Crystal  Space group  Case  Functional  Remark  Result  observed
Li$_2$V$_2$Os$_2$SnPb  P$\bar{4}$m2  -  HSE06  -  density 11.42 g/cm³; mean distance to the nearest neighbour 2.677 Å; mean distance from Sn to its 8 nearest neighbours 2.669 Å; mean distance from Pb to its 8 nearest neighbours 2.705 Å  -
Rb$_2$MgZnAu$_2$Te$_4$  C222  -  PBEsol  -  calculated band gap 1.63 eV  -
TiRh$_4$Al$_5$  P4/mmm  -  PET-OMAD-S (machine-learned potential)  -  shear modulus (Hill average) 90.98 GPa; Young's modulus (Hill average) 230.4 GPa; elastic constant C11 283.2 GPa; elastic constant C12 103.0 GPa; elastic constant C13 120.1 GPa; elastic constant C33 228.4 GPa  -
Sr$_3$NiIrO$_6$  R$\bar{3}$c  neutral Ir self-interstitial, pure-element reservoirs, 44-atom supercell  r2SCAN  -  formation energy 3.41 eV  -
ScGeBiTe4  R3m  sheet, 1 layer  HSE06  doubtful  electron affinity 4.92 eV  -
Y$_2$V$_2$O$_7$  C2/m  -  optPBE-vdW  -  net magnetic moment 0.18 μB per atom  -
VZn$_3$Pt$_5$  Imm2  -  PBEsol  -  formation energy -0.40 eV per atom  -
AuCu$_2$InSn$_4$  P$\bar{3}$m1  Ni substituting for Cu, substitution level 1/8  vdW-DF-cx  doubtful: it includes the strain energy of another functional's geometry  substitution energy -0.48 eV  -
AuGa$_2$Se$_4$  P$\bar{4}$2m  Fe substituting for Ga, substitution level 1/8  PET-OMat-S (machine-learned potential)  -  substitution energy 1.23 eV  -
Zr3Ge  I-4  Nb substituting for Zr (13-fold site), 4.17% Nb  PBEsol  -  density of states within about 0.4 eV of the Fermi level 0.954 states/eV per atom  -
MgCu$_4$Bi  F$\bar{4}$3m  Mn substituting for Cu, substitution level 1/16  r2SCAN  doubtful  density of states within about 0.4 eV of the Fermi level 0.339 states/eV per atom  -
RuNiGeSi(100) surface  P2$_1$  d$_{slab}$ = 9.3 Å  PBEsol  -  calculated band gap 0.00 eV  -
monoclinic AgCNS  -  -  HSE06  -  calculated widest gap near the Fermi level 3.529 eV; calculated gap between filled and empty levels 3.529 eV  AgCNS (C2/c): band gap 3.4 eV (powder, nanostructure, diffuse reflectance)
CaZnSe$_2$  Cmmm  -  HSE06  -  mean electron effective mass 0.23 electron masses  -
VNi$_2$Zn  Cmmm  -  PET-OMat-S (machine-learned potential)  -  volume 12.0 Å³ per atom  -
Zr$_3$Ta$_2$C$_5$  C2/m  -  r2SCAN  -  volume 12.2 Å³ per atom  -
Fe$_4$RhPt  F$\bar{4}$3m  neutral O in an interstitial position, pure-element reservoirs, 24-atom supercell  r2SCAN  -  formation energy 0.61 eV  -
CsBH$_4$(001) surface  F$\bar{4}$3m  d$_{slab}$ = 3.6 Å  HSE06  -  distance between the film's outermost nuclei 1.435 Å; shortest distance between two atoms 1.231 Å  -
Ba$_2$Sr$_8$Mg(100) surface  C2/m  d$_{slab}$ = 8.3 Å  GAM  -  density of states within about 0.2 eV of the Fermi level 1.510 states/eV per atom  -
Pd$_4$CuAl$_3$(110) surface  P4/mmm  d$_{slab}$ = 8.6 Å  r2SCAN+SOC  doubtful: it includes the strain energy of another functional's geometry  surface energy 1.40 J/m²  -
In$_2$Ga$_4$AlSb$_7$  Imm2  Sn substituting for Sb (next to 1 Ga and 3 In), substitution level 1/14  optPBE-vdW  -  substitution energy 0.59 eV  -
CrAl$_4$(100) surface  I4/m  d$_{slab}$ = 9.7 Å  r2SCAN+SOC  doubtful  work function 4.42 eV  -
GeSi$_6$C  Amm2  -  HSE06  -  density of states within about 0.4 eV of the Fermi level 0.047 states/eV per atom  -
InAl2P2Sb  P3m1  (11-20) surface, 6.1 Å film  HSE12  -  calculated band gap 0.90 eV  -
La2Zn3GaGe4  P-4m2  neutral Ga-on-Ge antisite (site 2 of 3), 30-atom cell, from the pure elements  PET-OMAD-S (machine-learned potential)  doubtful: it relaxed to a cell whose proportions differ from the given one's by over 8%  formation energy -0.20 eV  -
Ca3Hg2AsP3  Cm  -  PBEsol  -  formation energy -0.73 eV per atom  -
Sn3GeSi2N8  R3m  neutral Si-on-N antisite (next to 1 Ge), 28-atom cell  HSE06  -  calculated gap between filled and empty levels 0.000 eV  -
YZrMo$_4$  F$\bar{4}$3m  Hf substituting for Zr, substitution level 1/4  rev-vdW-DF2  -  density of states within about 0.4 eV of the Fermi level 0.894 states/eV per atom  -
Ga$_3$Al$_3$NAs$_5$  Pm  neutral N-on-Ga antisite defect (site 1 of 3), periodic cell with 24 atoms  PBEsol  -  density of states within about 0.4 eV of the Fermi level 0.107 states/eV per atom  -
Zr$_2$N$_2$O(101) surface  I4/mmm  d$_{slab}$ = 11.3 Å  r2SCAN  -  surface energy 1.06 J/m²  -
Ca$_2$Au$_3$InGa$_4$  P$\bar{4}$m2  neutral Ca self-interstitial, pure-element reservoirs, 30-atom supercell  r2SCAN  doubtful  formation energy 1.36 eV  -
ZrTiZn$_4$  F$\bar{4}$3m  In substituting for Zn, substitution level 1/16  SOGGA11  doubtful: it includes the strain energy of another functional's geometry  substitution energy 0.32 eV  -